Formula  Space group  Case  Theory  Remark  Result  observed
cubic perovskite SnBaO3  -  -  HSE  -  calculated VBM–CBM gap 2.51 eV  band gap 3.0 eV (cubic perovskite, indirect, approximate)
Sn2AgZnSr  I-4m2  -  HSE  doubtful: it includes the strain energy of another functional's geometry  heat of formation -0.38 eV/atom  -
TlLi2AsS4  I-42m  -  MACE-MPA-0 (machine-learned potential)  -  modulus of rigidity (Hill average) 10.20 GPa; VRH Young's modulus 26.86 GPa; second-order elastic constant C11 45.61 GPa; second-order elastic constant C12 23.67 GPa; second-order elastic constant C13 17.36 GPa; second-order elastic constant C33 25.49 GPa  -
NbAu3Te4  P-43m  under biaxial strain of -1% in the (110) plane  r²SCAN  -  calculated VBM–CBM gap 1.14 eV  -
GaAlIr2  Fm-3m  -  MS0  -  DOS near E_F (about ±0.2 eV) 0.406 states/eV per atom; Fermi-surface average of v_F 3.593 10⁵ m/s  -
In4ZnMgO8  F-43m  uniaxially strained by -2.25% along [111], zero transverse strain  GGA-PBEsol  -  strain-induced change in total energy 4.924 meV atom⁻¹; uniaxial normal stress (compression negative) -5.553 GPa  -
LaRu2Cu2C  P4/mmm  -  r²SCAN  -  heat of formation -0.12 eV/atom  -
K4H4TeS3  P1  -  HSE  -  calculated lowest direct band-gap energy E_dir 2.365 eV  -
GeSn4C  Cm  pressure: 1.5 GPa  GGA-PBEsol  -  lowest optical-branch frequency at the BZ center (negative for an imaginary mode) 23.98 cm-1  -
TaTi2Ge  Fm-3m  -  r²SCAN  -  atomic volume 16.0 Å3/atom  -
Pd3O8  R-3  -  SevenNet-l3i5 (machine-learned potential)  -  second-order elastic constant C44 11.38 GPa; ν (Hill average) 0.397; polycrystalline P-wave velocity 4.438 km/s; shear sound speed (polycrystalline) 1.835 km/s; elastic-constant Debye temperature T_D 276.9 K  -
Ni3Ag  Pm-3m  on the lattice of Ni3In  r²SCAN  without LO-TO splitting  highest-frequency Γ mode without LO–TO splitting 239 cm-1  -
CdCa3O4  Pmmm  under biaxial strain of -1.5% in the (001) plane  r2SCAN+D3(BJ)-ATM  without LO-TO splitting  highest-frequency Γ mode without LO–TO splitting 474 cm-1  -
BaSe3  Aea2  -  LMBJ  -  effective mass of electrons 0.78 m₀  -
Pd3W  I4/mmm  uniaxial [110] strain of -1%  GGA-PBEsol  -  lowest optical-branch frequency at the BZ center (negative for an imaginary mode) 122.8 cm-1  -
Hf2TaV3N6  R32  -  GGA-PBEsol  -  lowest optical-branch frequency at the BZ center (negative for an imaginary mode) 141.3 cm-1; ab-plane electron-phonon resistivity at 300 K 75.66 μΩ·cm; phonon-limited resistivity along the c axis at 300 K 43.48 μΩ·cm; e-ph coupling constant 0.541; electronic mean free path at T = 300 K 3.233 nm  -
AlCo2Si3  Pn-3m  -  GGA-PBEsol  -  polycrystalline P-wave velocity 7.391 km/s; shear sound speed (polycrystalline) 3.760 km/s; elastic-constant Debye temperature T_D 533.8 K  -
PtGe2  Pnnm  -  AM05  -  DOS near E_F (about ±0.2 eV) 0.365 states/eV per atom  -
TaV2C2  C2/c  -  GGA-PBEsol  -  elastic-constant Debye temperature T_D 574.5 K  -
AlPtMoW  F-43m  -  HISS  -  lowest optical-branch frequency at the BZ center (negative for an imaginary mode) 134.8 cm-1  -
Zn6Se2Te3S  C2  -  r²SCAN  without LO-TO splitting  highest-frequency Γ mode without LO–TO splitting 211 cm-1  -
LiGaSe2  P3m1  -  GGA-PBEsol  -  atomic volume 22.9 Å3/atom  LiGaSe2 (Pna21): volume 22.98 Å³/atom (diffraction)
Al3CuAu2Y3  P-62m  -  r2SCAN+rVV10  -  calculated VBM–CBM gap 0.00 eV  -
Bi2BaS4  R-3m  -  r2SCAN+rVV10  -  theoretical density 5.837 g/cm^3; mean nearest-neighbor separation 2.878 Å; cell length a 4.154 Å; c 39.04 Å; average Ba-site bond length (6 nearest neighbors) 3.095 Å  -
Rh4Nb4SbP3  P-43m  -  HSE  -  calculated VBM–CBM gap 0.00 eV  -
Be5MgS4Te2  P3m1  -  r²SCAN  -  harmonic average of the effective mass of holes over crystal directions 0.362 m₀; modulus of rigidity (Hill average) 42.55 GPa; VRH Young's modulus 106.7 GPa; second-order elastic constant C11 131.3 GPa; second-order elastic constant C12 43.45 GPa  -
SnCu2Ag  I-4m2  -  HSE  doubtful: it includes the strain energy of another functional's geometry  heat of formation 0.04 eV/atom  -
SnPtY  P63mc  -  SevenNet-l3i5 (machine-learned potential)  -  bulk modulus B 92 GPa  -
YMn2Si2  I4/mmm  on the lattice of ScMn2Si2  HSE  doubtful; without LO-TO splitting  highest-frequency Γ mode without LO–TO splitting 464 cm-1  -
ZnCdMg2Te4  P-4m2  -  r²SCAN  -  heat of formation -0.80 eV/atom  -
RhIn2  Fm-3m  -  DFT-LDA  without LO-TO splitting  highest-frequency Γ mode without LO–TO splitting 174 cm-1  -
AlN  F-43m  uniaxially strained by -3% along [110], zero transverse strain  optB88-vdW  -  calculated lowest direct band-gap energy E_dir 4.539 eV  AlN (F-43m): smallest direct gap 5.93 eV (film, spectroscopic ellipsometry)